Calculated properties

Bi<sub>4</sub>AsTe<sub>4</sub>I [C2/m], (100) biaxial strain, ε<sub>∥</sub> = +3%, ε<sub>⊥</sub> = 0 by PBE+D3(BJ) => average distance from each atom to its closest neighbor 3.105 angstrom, shortest I–neighbor distance in the first coordination shell 3.315 angstrom, distance from I to its farthest first-shell neighbor 3.376 angstrom
K<sub>5</sub>PH<sub>2</sub> [P4/mmm] by PET-OMat-S+D3(BJ) (machine-learned potential) => ΔE<sub>f</sub> -0.2 eV atom⁻¹
WSn4S10 [P-3m1] by r2SCAN+rVV10 => N(E) within ~0.4 eV of E<sub>F</sub> 0.158 states/eV per atom
ZnCdSe<sub>2</sub> [P3m1], biaxial ε<sub>∥</sub> = +2.4%, (0001) plane by PBE => (0001) out-of-plane strain -1.604 %
WTaAl10 [P312] by EAM (force field) => Voigt–Reuss–Hill shear modulus 18.99 GPa, Young's modulus (Voigt–Reuss–Hill average) 52.22 GPa, elastic stiffness coefficient c<sub>11</sub> 109.7 GPa, elastic stiffness coefficient c<sub>12</sub> 70.99 GPa, elastic stiffness coefficient c<sub>13</sub> 41.22 GPa, elastic stiffness coefficient c<sub>33</sub> 106.4 GPa
Sn2GeSeTe2 [P-3m1] by BLYP => B<sub>0</sub> 37 GPa
VRuGe [Ima2] by PBE => highest spin magnetic moment among all atomic sites 1.330 μB
ZrSiO4 [F-43m] by SevenNet-0 (machine-learned potential) => longitudinal wave velocity of the polycrystalline aggregate 7.936 km s⁻¹, polycrystalline transverse sound velocity 3.022 km s⁻¹, Debye characteristic temperature from elastic data 353.8 K; vs lab value: ZrSiO4 (zircon, I41/amd): transverse speed of sound = 4.828 km/s (single crystal, 298 K, Hill average from single-crystal elastic constants, ultrasonic pulse); ZrSiO4 (zircon, metamict): longitudinal speed of sound = 8.308 km/s (single crystal, 298 K, metamict (radiation-damaged), Hill average from single-crystal elastic constants, ultrasonic pulse), Debye temperature = 607.5 K (single crystal, 298 K, from elastic constants, metamict (radiation-damaged), another sample, Hill average, ultrasonic pulse)
VSi [Cmmm] by LDA => volume per atom 12 Å³/atom
HfMoN<sub>2</sub> [P-6] by TPSS (remark: doubtful: it includes the strain energy of another functional's geometry) => ΔE<sub>f</sub> -1.1 eV atom⁻¹
chalcopyrite AgAlSe<sub>2</sub>, (100) biaxial strain, ε<sub>∥</sub> = -4.5%, ε<sub>⊥</sub> = 0 by PBE => lowest q = 0 optical phonon frequency ν<sub>opt</sub> (minus sign if imaginary) -26.12 cm⁻¹
Ba<sub>2</sub>SrSn<sub>3</sub>O<sub>9</sub> [P2/m], cell parameters taken from Ba<sub>2</sub>SrTi<sub>3</sub>O<sub>9</sub> by HSEsol => calculated minimum direct band gap 4.840 eV
Eu2Pt3Si5 [Ibam] by PBE+U => ΔE<sub>f</sub> -0.8 eV atom⁻¹
GeSi<sub>3</sub>O<sub>8</sub> [C2/m], biaxial ε<sub>∥</sub> = +2.25%, (010) plane by PBE => volume per atom 9 Å³/atom
Ca<sub>7</sub>Mn<sub>4</sub>Ga<sub>4</sub>Sn<sub>9</sub> [P4/m] by PBE => unit cell dimension a 11.11 angstrom, c-axis lattice parameter 4.736 angstrom
FeNiSi<sub>2</sub> [Pmn2<sub>1</sub>], biaxial ε<sub>∥</sub> = -4.5%, (001) plane by PET-OMat-S (machine-learned potential) => E<sub>strain</sub> 51.48 meV per atom, mean biaxial stress (tension positive) -16.01 GPa
HfSnO<sub>4</sub> [I4<sub>1</sub>md], 15 GPa by BLYP => volume per atom 12 Å³/atom
TaSe<sub>2</sub> [P6<sub>3</sub>/mmc] by r2SCAN+rVV10 => N(E) within ~0.2 eV of E<sub>F</sub> 0.738 states/eV per atom
PbGe [P6<sub>3</sub>mc], cell parameters taken from SnGe by LDA => N(E) within ~0.2 eV of E<sub>F</sub> 0.137 states/eV per atom
B<sub>3</sub>Bi<sub>3</sub>N<sub>8</sub> [P-6] by PET-OMAD-S (machine-learned potential) => lowest q = 0 optical phonon frequency ν<sub>opt</sub> (minus sign if imaginary) -274.3 cm⁻¹
C15 YAl<sub>2</sub> by PBE => volume per atom 20 Å³/atom
L21 TiNi<sub>2</sub>Sn by PET-OMat-S (machine-learned potential) => volume per atom 14 Å³/atom; vs lab value: volume = 14.11 Å³/atom (diffraction)
C54 TiSi<sub>2</sub> [Fddd], biaxial ε<sub>∥</sub> = +1.5%, (001) plane by PBE => volume per atom 15 Å³/atom; vs lab value: unstrained TiSi2 (Fddd): volume = 14.14 Å³/atom (diffraction)
rock-salt AgF [Fm-3m], +2.4% uniaxial strain along [001], other dimensions held by PET-MAD-S 1.6 (machine-learned potential) (remark: without LO-TO splitting) => highest Γ-point phonon frequency 199 cm⁻¹; vs lab value: unstrained AgF (Fm-3m): zone-centre TO phonon = 176 cm⁻¹ (low temperature)
Li<sub>2</sub>Be<sub>2</sub>AsSb [P-6m2] by PBEsol => calculated band gap E<sub>g</sub> 0.8 eV
GaAlN2 [P3m1], P3m1 order with 50% unlike pairs by PBEsol => volume per atom 11 Å³/atom
Ba2BiTaO6 [P4/mmm], at 4 GPa by PBE => N(E) within ~0.2 eV of E<sub>F</sub> 0.102 states/eV per atom
Hf2Te3S3, sheet, +2% biaxial strain in its plane by r2SCAN => E<sub>strain</sub> 3.507 meV per atom, mean in-plane 2D stress (positive = tensile) 1.110 N/m
δ-AuSn [P6<sub>3</sub>/mmc], [11-20] axis strained uniaxially by -2% by PET-MAD-S 1.6 (machine-learned potential) (remark: without LO-TO splitting) => highest Γ-point phonon frequency 157 cm⁻¹
cubic perovskite PbTiO<sub>3</sub>, initial space group: Pm-3m by LDA => calculated band gap E<sub>g</sub> 1.5 eV
Pt<sub>3</sub>PdGeSi<sub>3</sub> [Pm], [010] axis strained uniaxially by -3.6% by PBEsol => volume per atom 15 Å³/atom
Pb<sub>2</sub>SiN<sub>2</sub>Cl<sub>2</sub> [C2/m] by rVV10 => average electron effective mass 0.54 mₑ